Calculated properties

As measured, unstrained MnO2 (rutile, P42/mnm) has an ordered moment of 2.34 μB (for Mn, neutron scattering). According to DFT (PBE), MnO2 (P42nm) (+1% uniaxial strain along [110]) has a highest spin magnetic moment among all atomic sites of 2.215 μ_B, an E(ε) − E(0) of 1.152 meV/atom and a uniaxial stress (tension positive) of 3.860 GPa. According to DFT (r2SCAN), CoTiF$_6$ (Fm$\bar{3}$m) (-1.5% (001) biaxial strain) (remark: not the ground state) has a highest spin magnetic moment among all atomic sites of 2.599 μ_B and an average in-plane stress (tensile positive) of -3.874 GPa.